{"compound": "Hg3ZnTe4", "space_group": "Pc", "method": "PET-MAD-S 1.6+D3(BJ) (machine-learned potential)", "volume [Å³ per atom]": 33.0}
{"compound": "CsNaHgTe2", "space_group": "No. 119", "method": "HSE06", "volume [Å³ per atom]": 36.9}
{"compound": "Ag7Cu", "space_group": "No. 65", "method": "PBEsol", "volume [Å³ per atom]": 16.0}
{"compound": "TaNbI6Br2", "space_group": "C2", "method": "rVV10", "volume [Å³ per atom]": 34.6}
{"compound": "Ca8Pd6CuAg", "space_group": "No. 42", "method": "r2SCAN", "volume [Å³ per atom]": 23.8}
{"compound": "Co2Se2BrCl", "space_group": "No. 2", "method": "rVV10", "remark": "doubtful: it relaxed to a cell whose proportions differ from the given one's by over 8%", "volume [Å³ per atom]": 20.2}
{"compound": "MgScTi4Ni6", "space_group": "No. 139", "method": "MACE-MPA-0 (machine-learned potential)", "volume [Å³ per atom]": 14.3}
{"compound": "chalcopyrite BeCN2", "method": "SG4", "volume [Å³ per atom]": 6.0}
{"compound": "La2Fe2P2N", "space_group": "No. 12", "method": "PET-OMat-S (machine-learned potential)", "volume [Å³ per atom]": 16.7}
{"compound": "V4Ru8GaSi3", "space_group": "No. 47", "method": "PBEsol", "volume [Å³ per atom]": 12.8}
{"compound": "Ba4Mg3Cd", "space_group": "No. 229", "method": "HSE06", "volume [Å³ per atom]": 41.5}
{"compound": "Nb4Co6SiGe", "space_group": "No. 187", "method": "r2SCAN", "volume [Å³ per atom]": 12.7}
{"compound": "ScRhAs", "space_group": "No. 62", "method": "PBEsol", "volume [Å³ per atom]": 16.0}
{"compound": "In3Ga2P4Sb", "space_group": "No. 160", "method": "PET-OMAD-S (machine-learned potential)", "volume [Å³ per atom]": 24.8}
{"compound": "Mg4Rh2IrAu", "space_group": "No. 12", "method": "r2SCAN", "volume [Å³ per atom]": 15.2}
{"compound": "cubic BP", "lab value": "volume = 11.68 Å³/atom (diffraction)", "method": "PET-MAD-S 1.6 (machine-learned potential)", "volume [Å³ per atom]": 11.7}